At the GGA-PBE level, Ni2InSb [Pmn21] shows a lattice parameter a of 3.814 Å, a b of 6.149 Å, a c-axis lattice parameter of 5.812 Å, a density of 8.623 g cm⁻³, an average distance from each atom to its closest neighbor of 2.574 Å and a shortest Ni–neighbor distance in the first coordination shell of 2.509 Å.
According to GGA-PBE, Ti₂RuIrO₈ [Cmm2, #35] has an average volume per atom of 10.8 Å^3/atom.
According to r2SCAN+rVV10, Ga₂SSe₂ [P3m1, #156] (at 3 GPa) has an average volume per atom of 19.8 Å^3/atom.
At the GGA-PBEsol level, TiTaNb₂N₄ [P4/mmm, #123] (at 4.5 GPa) shows a density of states within about 0.2 eV of the Fermi energy of 0.438 states/eV per atom.
At the SevenNet-0 (machine-learned potential) level, Si2GeSn [R3m] shows a formation energy of 0.08 eV atom⁻¹.
At the GGA-PBE level, BaSrCuO₃ [Imm2, #44] (-2% biaxial strain in the (001) plane) shows a maximum distance from O to its first-shell neighbors of 2.010 Å and an out-of-plane strain ε⊥ for the (001) orientation of 1.557 %.
According to DFT-LDA, wurtzite InSb has a bulk modulus B0 of 47 GPa. Measurements on InSb (zincblende, F-43m) find a bulk modulus of 47 GPa.
According to rev-vdW-DF2, an isolated sheet of WMoS₄ has a CBM depth below vacuum of 4.25 eV.
According to vdW-DF-cx, In₂ClI [Amm2, #38] has a directionally averaged hole effective mass (harmonic mean) of 0.333 mₑ.
According to GGA-PBEsol, Zr₄Nb₂CN₅ [P3̄m1, #164] has a formation energy of -1.53 eV atom⁻¹.
At the r²SCAN level, Cu2V4O9 [P-3c1] shows a magnetization M of 0.27 μ_B/atom.
According to GGA-PBE, t-ZrO₂ has a frequency of the lowest Γ-point optical mode (negative values denote imaginary frequencies) of 87.01 cm-1.
According to GGA-PBE, TlSbO₃ [R3̄, #148] (remark: doubtful) has an average volume per atom of 21.0 Å^3/atom. When TlSbO3 (P6322) is measured, the volume is 17.40 Å³/atom (diffraction).
According to MACE-MPA-0 (machine-learned potential), Pt₃NiSi₄ [Pm, #6] (-0.5% biaxial strain in the (001) plane) has a total energy per atom referenced to zero strain of 0.558 meV per atom and a mean in-plane stress σ∥ (positive = tensile) of -1.238 GPa.
According to GGA-PBEsol, ErNbO₄ [I4̄m2, #119] (+1% biaxial strain in the (001) plane) has a magnetization M of 0.50 μ_B/atom.
According to SevenNet-0 (machine-learned potential), SiGe [P3m1, #156] has a frequency of the lowest Γ-point optical mode (negative values denote imaginary frequencies) of 76.87 cm-1.
At the WC level, CoPtNi2 [Pmmm] shows a density of states within about 0.2 eV of the Fermi energy of 1.220 states/eV per atom, an average electron speed at the Fermi level of 2.610 10⁵ m/s, a spin polarization near the Fermi level of -64.89 % and a largest atomic spin magnetic moment of 1.819 μ_B.
At the r²SCAN level, Pd₄Co₂Si₃ [Amm2, #38] (spins alternating (010) planes) (remark: doubtful: it includes the strain energy of another functional's geometry) shows an energy difference ΔE relative to the calculation started from ferromagnetic (FM) order of 61.20 meV per Co atom.
At the r2SCAN+D3(BJ) level, LaCuOSe [P4/nmm, #129] (-1% biaxial strain in the (110) plane) shows an average volume per atom of 17.6 Å^3/atom. In experiments on unstrained LaCuOSe (P4/nmm), the volume is 18.19 Å³/atom (diffraction).
According to rev-vdW-DF2, W₂MoGeSi₅ [Cm, #8] has a calculated energy band gap of 0.00 eV.
According to HSE06@PBE, Sr₂HfSnO₆ [I4/m, #87] (+2% uniaxial strain along [110], other dimensions held) has a calculated smallest valence-to-conduction band gap at the same k-point of 6.123 eV.
At the PBE+U level, Rb₂CrW₃O₁₂ [C2/m, #12] shows a formation energy of -2.25 eV atom⁻¹.
At the GGA-PBE level, BaSrCd₄As₄ [P3̄m1, #164] (at 2 GPa) (remark: doubtful: the gap is so narrow that the bands may be inverted) shows an electron effective mass m* of 0.04 mₑ.
According to PET-OMAD-S (machine-learned potential), WTaRh3Al7 [P312] has an elastic stiffness constant C44 of 62.49 GPa, an isotropic Poisson ratio (VRH) of 0.315, an aggregate compressional wave velocity VP of 5.548 km/s, an isotropic aggregate VS of 2.881 km/s and a Debye temperature from elastic constants of 391.0 K.
According to r²SCAN, FePtPd₂Ni₄ [P4mm, #99] has a magnetization M of 0.90 μ_B/atom.
At the GGA-PBEsol level, GeSiO₂S₂ [C2, #5] (+1.5% shear strain between [010] and [100]) (remark: doubtful) shows an electron effective mass m* of 0.94 mₑ.
At the PET-OMat-S (machine-learned potential) level, IrWO₅ [Amm2, #38] shows a bulk modulus B0 of 192 GPa.
At the GGA-PBE level, Sc₃InN₄ [R3̄m, #166] (-0.75% uniaxial strain along [1-100]) shows an average volume per atom of 11.8 Å^3/atom.
According to optB88-vdW, MoW₃S₈ [Imm2, #44] (remark: doubtful) has an electron effective mass m* of 0.55 mₑ.
According to MACE-MPA-0 (machine-learned potential), Sc2PbZrO6 [Pmn21] has a frequency of the lowest Γ-point optical mode (negative values denote imaginary frequencies) of 67.55 cm-1.
According to GGA-PBE, KLiZrN₂ [P4̄m2, #115] has an electron effective mass m* of 0.61 mₑ.
At the GFN1-xTB (tight binding) level, SnSi₄C₅ [P3m1, #156] (+1.5% biaxial strain in the (11-20) plane, other dimensions held) shows a frequency of the lowest Γ-point optical mode (negative values denote imaginary frequencies) of 90.01 cm-1.